{"compound": "tetragonal BaC2", "space_group": "I4/mmm", "method": "LDA", "volume [Å³/atom]": 22}
{"compound": "SnMg2GeO6", "space_group": "R3", "method": "rigid-ion Morse (force field)", "remark": "without LO-TO splitting", "highest zone-center phonon [cm-1]": 847}
{"compound": "GeSiN2", "space_group": "R3m", "method": "PBE+D3(BJ)", "remark": "without LO-TO splitting", "highest zone-center phonon [cm-1]": 903}
{"compound": "CuPt-ordered GaInSb2", "system": "(0001) biaxial strain, ε = -0.75%", "experiment": "unstrained Ga0.5In0.5Sb (alloy, F-43m): band gap 0.34 eV", "method": "r2SCAN", "calculated band gap [eV]": 0.0}
{"compound": "Os2LiNa2O6", "space_group": "R-3", "method": "MACE-MPA-0 (machine-learned potential)", "remark": "doubtful: it relaxed to a cell whose proportions differ from the given one's by over 8%; without LO-TO splitting", "highest zone-center phonon [cm-1]": 535}
{"compound": "Nb3TaP4", "space_group": "Pmm2", "method": "PBE", "formation energy [eV/atom]": -1.0}
{"compound": "WO3", "space_group": "Pm-3m", "system": "+1% biaxial strain in (001), no Poisson relaxation", "method": "PBE", "energy relative to the unstrained cell [meV/atom]": 4.835, "mean in-plane stress, positive in tension [GPa]": 6.191}
{"compound": "Pb2ScNbO6", "space_group": "Amm2", "method": "MACE-MPA-0 (machine-learned potential)", "volume [Å³/atom]": 15}
{"compound": "In4Cu3Au", "space_group": "P2/m", "method": "PET-OMAD-S (machine-learned potential)", "lowest optical phonon at the zone centre (negative if imaginary) [cm⁻¹]": 34.47}
{"compound": "Fe4Co", "space_group": "Fmmm", "system": "+2% biaxial strain in the (001) plane", "method": "EAM (force field)", "volume [Å³/atom]": 12}
{"compound": "ceria (CeO2)", "system": "(001) biaxial strain, ε = +1%", "experiment": "unstrained CeO2 (fluorite, Fm-3m): band gap 3.2 eV (single crystal, UV-visible absorption)", "method": "HSE06", "calculated band gap [eV]": 3.5}
{"compound": "Sn2HfGeO8", "space_group": "Pm", "system": "lattice fixed to that of HfTi2GeO8", "method": "PBEsol", "bulk modulus [GPa]": 19}